Task: estimate the r²SCAN result for Ba4GeN4 (P-1).
Answer: cell volume per atom 21 Å3/atom

Task: estimate the r²SCAN result for Ba₂RhIr (#38).
Answer: cell volume per atom 31 Å3/atom

Task: estimate the r2SCAN+rVV10 result for C₄H₁₀Cl₂NOP (#14).
Answer: cell volume per atom 11 Å3/atom
Experimentally, it has a volume of 11.45 Å³/atom (173 K, diffraction).

Q: What does r²SCAN give for Ta₄CrMn₃ (#123)?
A: The cell volume per atom is 14 Å3/atom.